Calculated properties

PBEsol gives nickel(II) oxide (NiO) (space group No. 225) (remark: not the ground state; doubtful) a magnetic moment of 0.58 μ_B/atom.
PBE predicts that MgCu2-type Fe2Zr has a magnetic moment of 0.95 μ_B/atom. Experiment gives Fe2Zr (Fd-3m) a saturation moment per atom of 1.047 μB (4.2 K, saturation magnetization).
r2SCAN gives kieserite-type FeH2O5S (sheared by +0.75% between the [100] and [010] axes) (remark: not the ground state) a magnetic moment of 0.44 μ_B/atom.
PBEsol gives Fe2CoNi (space group I-4m2) a magnetic moment of 1.81 μ_B/atom.
r2SCAN predicts that Co7Ni (space group No. 25) (+1.5% (001) biaxial strain) has a magnetic moment of 1.63 μ_B/atom.
PBE+U predicts that MnNaO5Ta (space group No. 15) has a magnetic moment of 0.38 μ_B/atom.
PBEsol gives RuCo5Ni (space group Cm) a magnetic moment of 1.21 μ_B/atom.
BLYP predicts that CoCu3 (space group No. 65) ([100] axis strained uniaxially by +3%) has a magnetic moment of 0.33 μ_B/atom.
PBEsol gives BiClFe (space group No. 31) a magnetic moment of 0.79 μ_B/atom.
PBE predicts that FeNiPdPt (space group No. 47) (+2% strain along [010], no Poisson relaxation) has a magnetic moment of 1.19 μ_B/atom.
PW91 predicts that CdNi3O4 (space group No. 221) has a magnetic moment of 0.72 μ_B/atom.
AM05 gives sodium manganese dioxide (NaMnO2) (space group No. 2) (at 4.5 gigapascals) a magnetic moment of 0.00 μ_B/atom.